Q: What does r2SCAN give for Rb2PbPuO6 (space group R-3m)?
A: The atomic volume is 16 Å³/atom.

Q: What does HSE06 give for triclinic NaCm(SeO4)2 (space group P-1, triclinic)?
A: The calculated bandgap energy is 5.5 eV.

Q: What does r2SCAN+rVV10 give for the 119Sn nuclear gamma resonance (NGR) spectrum of triclinic SnN7H16Se3 (space group P-1, triclinic)?
A: The Sn Mössbauer shift δ (w.r.t. CaSnO3 or SnO2) is 1.56 mm/s, the quadrupole splitting ΔEQ of Sn is 1.15 mm/s, the EFG tensor eigenvalue Vzz for Sn is -12.5 ×10²¹ V/m² and the Sn quadrupolar asymmetry parameter ηQ is 0.83.

Task: estimate the r2SCAN result for MnCo3 (space group Pm-3m).
Answer: magnetization M 2.2 μB/atom
Experimentally, Co0.75Mn0.25 (alloy, Fm-3m) has a saturation moment per atom of 0.5 μB (magnetisation).

Q: What does r2SCAN give for hexagonal YPt4Ga6 (space group P-6m2, hexagonal)?
A: The width of the hyperbolic region is 0.00 eV and the mean interband ε″ (800–2500 nm) is 47.

Q: What does r2SCAN shifted to the HSE06 gap with spin–orbit coupling give for hexagonal Cs4Na2BiAs (space group P-6m2, hexagonal)?
A: The calculated optical absorption onset relative to Eg is 0.49 eV, the direct absorption edge (α = 10 μm⁻¹) is 1.44 eV, the direct absorption coefficient at 589 nm is 31 per μm and the theoretical maximum power conversion efficiency of a 0.5 μm thick solar cell from direct absorption is 4.8 %.

Task: estimate the r2SCAN+rVV10 result for monoclinic Ge2Br3F (space group C2/m, monoclinic).
Answer: effective electron mass in the b direction 0.31 m_e, electron m* at 2° relative to [10−1] 0.98 m_e and me* (21° from c*) 1.4 m_e

Task: estimate the r2SCAN+U result for cubic Fe2Sc2O7 (space group Fd-3m, cubic).
Answer: unscreened Drude ħω_p 2.30 eV, lowest bulk plasmon energy 10.28 eV, solar absorptance at zero transmittance 73 %, visible light transmission (VLT) through a 10 nm film 72 % and mean interband ε″ (800–2500 nm) 7.6

Q: What does r2SCAN+U give for triclinic Rb6CuSi2O8 (space group P-1, triclinic)?
A: The rubidium 4p occupation number per atom is 6.0, the occupied Rb 4p band center relative to the valence band maximum is -10.23 eV, the copper 3d occupation number per atom is 9.3, the occupied Cu 3d band center relative to the valence band maximum is -3.70 eV, the silicon 3p occupation number per atom is 0.9 and the occupied Si 3p band center relative to the valence band maximum is -3.64 eV.

Task: estimate the r2SCAN+rVV10 result for rhombohedral GdLuSb2 (space group R-3m, rhombohedral).
Answer: Fermi-level DOS including spin-orbit effects 0.13 per eV per atom

Task: estimate the r2SCAN+U result for triclinic Cu2MnV3(PO4)6 (space group P1, triclinic).
Answer: Cu 3d projected DOS at the Fermi level (states/eV per Cu atom) 2.79, Mn 3d projected DOS at the Fermi level (states/eV per Mn atom) 0.068, V 3d projected DOS at the Fermi level (states/eV per V atom) 0.53, P 3p projected DOS at the Fermi level (states/eV per P atom) 0.015 and O 2p projected DOS at the Fermi level (states/eV per O atom) 0.060

Q: What does r2SCAN+rVV10 give for monoclinic C14H20N2NaO2P (space group Cc, monoclinic)?
A: The carbon 2p occupation number per atom is 2.9, the occupied C 2p band center relative to the valence band maximum is -4.89 eV, the phosphorus 3p occupation number per atom is 2.5, the occupied P 3p band center relative to the valence band maximum is -2.15 eV, the oxygen 2p occupation number per atom is 4.4 and the occupied O 2p band center relative to the valence band maximum is -3.87 eV.

Task: estimate the r2SCAN result for rhombohedral EuOF.
Answer: EFG tensor eigenvalue Vzz for O -0.162 ×10²¹ V/m², O quadrupolar asymmetry parameter ηQ 0.00, O quadrupolar coupling constant CQ (absolute value) 0.100 MHz, highest NQR transition frequency for O 0.030 MHz, EFG tensor eigenvalue Vzz for F 1.28 ×10²¹ V/m² and F quadrupolar asymmetry parameter ηQ 0.00

Task: estimate the r2SCAN result for monoclinic K2NaSbF6 (space group P2_1/c, monoclinic).
Answer: EFG tensor eigenvalue Vzz for K -1.16 ×10²¹ V/m², K quadrupolar asymmetry parameter ηQ 0.33, K quadrupolar coupling constant CQ (absolute value) 1.69 MHz, highest NQR transition frequency for K 0.860 MHz, EFG tensor eigenvalue Vzz for Na -0.138 ×10²¹ V/m² and Na quadrupolar asymmetry parameter ηQ 0.28

Task: estimate the r2SCAN+rVV10 result for triclinic C16H15Br3S2 (space group P-1, triclinic).
Answer: carbon 2p occupation number per atom 3.1, hydrogen 1s occupation number per atom 0.7, occupied H 1s band center relative to the valence band maximum -5.36 eV, sulfur 3p occupation number per atom 3.9, occupied S 3p band center relative to the valence band maximum -4.23 eV and bromine 4p occupation number per atom 5.0

Task: estimate the r2SCAN+rVV10 result for rhombohedral RbTl2HoCl6 (space group R3, rhombohedral).
Answer: electron effective mass in the ab plane 1.5 m_e and electron effective mass along c 0.75 m_e

Task: estimate the HSE06 result for BaEr2CuO5 (space group Pnma) (remark: 4f levels left out).
Answer: calculated bandgap energy 3.8 eV

Q: What does r2SCAN give for trigonal MgPtTeO6 (space group P-31c, trigonal)?
A: The EFG tensor eigenvalue Vzz for Mg is -0.065 ×10²¹ V/m², the Mg quadrupolar asymmetry parameter ηQ is 0.00, the Mg quadrupolar coupling constant CQ (absolute value) is 0.314 MHz, the highest NQR transition frequency for Mg is 0.094 MHz, the EFG tensor eigenvalue Vzz for Te is 6.87 ×10²¹ V/m² and the Te quadrupolar asymmetry parameter ηQ is 0.00.

Q: What does r2SCAN give for tetragonal MgZr2TiC (space group P4/mmm, tetragonal)?
A: The ε2^inter(0.5 eV) is 50, the ε2^inter(0.75 eV) is 20, the ε2^inter(1 eV) is 24, the ε2^inter(1.25 eV) is 22, the ε2^inter(1.5 eV) is 22 and the ε2^inter(2 eV) is 18.

Task: estimate the r2SCAN+rVV10 result for orthorhombic Ge5Te4S (space group Imm2, orthorhombic).
Answer: effective mass of electrons 0.38 m_e

Task: estimate the r2SCAN result for orthorhombic NiZn2In (space group Cmcm, orthorhombic).
Answer: L* value 82, a* coordinate in CIELAB color space 3, b* (CIELAB color) -2 and CIELAB chroma 4

Q: What does r2SCAN give for tetragonal HfMnRh6 (space group P4/mmm, tetragonal)?
A: The plasma frequency is 4.01 eV, the √⟨v_F²⟩ is 3.16 ×10⁵ m/s, the ρλ is 10.9 ×10⁻¹⁶ Ω m², the minimum plasma energy ħω_p is 3.90 eV, the plasma frequency along the direction where it is highest is 4.20 eV and the ρλ along the most favorable axis is 9.69 ×10⁻¹⁶ Ω m².

Q: What does r2SCAN+rVV10 give for rhombohedral NaGdTe2 (space group R-3m, rhombohedral)?
A: The valence-band hole effective mass within the ab plane is 0.48 m_e and the m*h,∥c is 2.2 m_e.

Task: estimate the r2SCAN with spin–orbit coupling result for orthorhombic Cs2KInAs2 (space group Ibam, orthorhombic).
Answer: band gap Eg including spin-orbit coupling (r2SCAN) 1.18 eV

Task: estimate the r2SCAN result for Hf2CoGa3 (space group Cm).
Answer: hafnium 5d occupation number per atom 3.1, centre of gravity of the occupied Hf 5d states with respect to the Fermi energy -2.38 eV, cobalt 3d occupation number per atom 7.8, centre of gravity of the occupied Co 3d states with respect to the Fermi energy -1.90 eV, gallium 4s occupation number per atom 1.0 and centre of gravity of the occupied Ga 4s states with respect to the Fermi energy -7.29 eV

Task: estimate the r2SCAN result for tetragonal CoIrZn (space group I4mm, tetragonal).
Answer: cobalt 3d occupation number per atom 7.8, centre of gravity of the occupied Co 3d states with respect to the Fermi energy -2.72 eV, iridium 5d occupation number per atom 8.2, centre of gravity of the occupied Ir 5d states with respect to the Fermi energy -3.21 eV, zinc 3d occupation number per atom 10 and centre of gravity of the occupied Zn 3d states with respect to the Fermi energy -7.46 eV

Q: What does HSE06 give for tetragonal Ag2ZnO4 (space group I4_1/a, tetragonal)?
A: The calculated direct gap Eg^dir is 2.25 eV and the calculated band-gap energy (incl. SOC) is 2.18 eV.

Task: estimate the r2SCAN result for Ta2Nb3Ru3 (space group R3m).
Answer: Ta–Ru nearest-neighbor distance 2.70 Å, Nb–Ru nearest-neighbor distance 2.71 Å, first-neighbor distance r(Nb–Nb) 2.74 Å and Ta–Nb nearest-neighbor distance 2.76 Å

Task: estimate the r2SCAN result for SrPd4Si (space group Pmma).
Answer: average partial charge on strontium by Bader partitioning 1.36 e, average partial charge on palladium by Bader partitioning -0.52 e and average partial charge on silicon by Bader partitioning 0.73 e

Task: estimate the r2SCAN+U+rVV10 result for tetragonal Tl4MnBr6 (space group P4/mnc, tetragonal).
Answer: TN 1.3 K, mean-field estimate of the ordering temperature 1.9 K, ΘCW -3.6 K, bandwidth of spin-wave excitations 0.23 meV and fastest spin-wave speed 0.14 km s⁻¹

Q: What does r2SCAN+rVV10 give for orthorhombic Ba2PdSe (space group Cmcm, orthorhombic)?
A: The barium 5p occupation number per atom is 6.0, the centre of gravity of the occupied Ba 5p states with respect to the Fermi energy is -13.92 eV, the palladium 4d occupation number per atom is 9.7, the centre of gravity of the occupied Pd 4d states with respect to the Fermi energy is -2.28 eV, the selenium 4p occupation number per atom is 5.4 and the centre of gravity of the occupied Se 4p states with respect to the Fermi energy is -3.16 eV.

Q: What does r2SCAN give for Hf5ZrC6 (space group C2/m)?
A: The elastic constant C11 is 494 GPa, the elastic constant C12 is 115 GPa, the elastic constant C13 is 119 GPa, the elastic constant C22 is 494 GPa, the elastic constant C23 is 120 GPa and the elastic constant C33 is 489 GPa.